Computed values

- MgZn₂S₂Se (space group P3m1): HSE06@PBE calculated smallest direct gap 2.660 eV
- SnSiC₂ (space group P3m1): GW (G0W0 from PBE) calculated smallest direct gap 3.115 eV
- hexagonal InN, -2.25% (0001) biaxial strain: GFN1-xTB (tight binding) lowest optical phonon at the zone centre (negative if imaginary) 67.98 cm⁻¹
- Ni₃Au₃Sn₂ (space group Pmm2): optB88-vdW volume 16.5 Å³/atom
- Hf3ZrS8 (space group P-4m2), at 12 GPa: PBE0 calculated smallest direct gap 2.151 eV
- zircon-type BTaO₄: DFT-r2SCAN (remark: without LO-TO splitting) highest zone-center phonon frequency 1004 cm-1
- HfNbCN (space group P6̄m2): DFT-PBEsol volume 13.2 Å³/atom
- SnGeSe₂ (space group Cmc2₁), +2.4% (100) biaxial strain: rev-vdW-DF2 lattice constant a 5.845 Å, lattice constant b 6.037 Å, lattice constant c 12.18 Å, density 5.400 g/cm³, mean distance to the nearest neighbour 2.683 Å, shortest distance from Se to its first shell of neighbours 2.608 Å
- rutile-type NiF₂: MACE-MPA-0 (machine-learned potential) volume 11.3 Å³/atom; vs lab value: volume 11.11 Å³/atom (diffraction)
- SiGe (space group P6₃/mmc): AM05 (remark: doubtful) density of states within about 0.2 eV of the Fermi level 0.338 states/eV per atom, mean Fermi velocity 11.65 10⁵ m/s
- Mg₂GeSiN₄ (space group Pc): DFT-PBEsol lattice constant a 5.086 Å, lattice constant b 5.387 Å, lattice constant c 8.275 Å, density 3.806 g/cm³, mean distance to the nearest neighbour 1.843 Å, β of the conventional cell 127.8 °
- SiSn (space group P6₃/mmc): DFT (LDA) formation energy 0.42 eV/atom
- GePb₂C₂Sn (space group Imm2): DFT-r2SCAN (remark: doubtful: it includes the strain energy of another functional's geometry) formation energy 0.94 eV/atom
- BiAlO3 (space group I4/mcm): HSEsol calculated smallest direct gap 2.633 eV
- Bi₂WO₆ (space group Cmce), +2% axial strain in the [001] direction: DFT-PBEsol lattice constant a 5.327 Å, lattice constant b 16.52 Å, lattice constant c 5.504 Å, density 9.567 g/cm³, mean distance to the nearest neighbour 2.056 Å, shortest distance from O to its first shell of neighbours 1.889 Å; vs lab value: unstrained Bi2WO6 (Pca21): density 9.5 g/cm³
- BeCd₂HgTe₄ (space group Pm), -0.75% (010) biaxial strain: DFT-PBE mean electron effective mass 0.07 m_e
- TiSi (space group Cmmm), -1.2% (100) biaxial strain: PET-OMAD-S (machine-learned potential) lowest optical phonon at the zone centre (negative if imaginary) 210.6 cm⁻¹
- Hf₃Co₂PtPb₃ (space group P6̄): DFT-PBE volume 19.0 Å³/atom
- rock-salt BaS (space group Fm3̄m), +1% (001) biaxial strain: HSE06@PBE calculated smallest direct gap 3.192 eV; vs lab value: unstrained BaS (NaCl type, Fm-3m): smallest direct gap 3.94 eV (single crystal, 2 K, direct gap at X point)
- Pb₅Zr₃Ti₂O₁₅ (space group R3m), +2.4% (0001) biaxial strain: DFT-PBE mean electron effective mass 1.04 m_e
- Co2PtNi (space group C2/m), +3.6% biaxial strain in the (001) plane: MACE-MPA-0 (machine-learned potential) volume 12.8 Å³/atom
- Zr₅Sn₃Se (space group P6₃/mcm), +1.6% biaxial strain in (0001), no Poisson relaxation: DFT-PBEsol mean distance to the nearest neighbour 2.862 Å, shortest distance from Zr to its first shell of neighbours 2.719 Å, longest distance from Zr to its first shell of neighbours 3.212 Å
- hcp Tl, P = 4.5 GPa: DFT-PBE density 12.31 g/cm³, change in volume -11.38 %; vs lab value: Tl (α, hexagonal, P63/mmc) at ambient pressure: density 11.85 g/cm³ (293 K)
- CaF2-type CoSi₂, +1% axial strain in the [111] direction: GFN1-xTB (tight binding) energy relative to the unstrained cell 0.632 meV/atom, uniaxial stress, positive in tension 1.388 GPa
- Pb2SiC (space group R3m): DFT (LDA) density of states within about 0.2 eV of the Fermi level 0.324 states/eV per atom, mean Fermi velocity 6.654 10⁵ m/s
- SnGe₃Se₄ (space group Pm): GW (G0W0 from PBE) calculated band gap 0.82 eV
- CoSe (space group Fm-3m), at 3 GPa: DFT-PBEsol density of states within about 0.2 eV of the Fermi level 1.197 states/eV per atom, mean Fermi velocity 4.164 10⁵ m/s, shear modulus (Hill average) 35.29 GPa, Young's modulus (Hill average) 98.70 GPa, elastic constant C11 295.8 GPa, elastic constant C12 94.64 GPa
- rock-salt ZnO (space group Fm3̄m): DFT-HSE06 calculated smallest direct gap 3.480 eV; vs lab value: ZnO (P63mc): band gap 3.4 eV (298 K)
- SnGe (space group I212121), -1.6% biaxial strain in the (001) plane: GFN1-xTB (tight binding) energy relative to the unstrained cell 3.399 meV/atom, mean in-plane stress, positive in tension -1.241 GPa
- SrAl₂TiO₆ (space group I4̄2m): GW (G0W0 from PBE) calculated smallest direct gap 3.092 eV
- InGaAsSb (space group P3m1), lattice parameters set to InGaPSb values: DFT-PBEsol density of states within about 0.2 eV of the Fermi level 0.066 states/eV per atom
- CuAu-I ordered InGaAs2 (space group P-4m2), -1.5% uniaxial strain along [110]: PET-MAD-S 1.6 (machine-learned potential) energy relative to the unstrained cell 0.904 meV/atom, uniaxial stress, positive in tension -0.784 GPa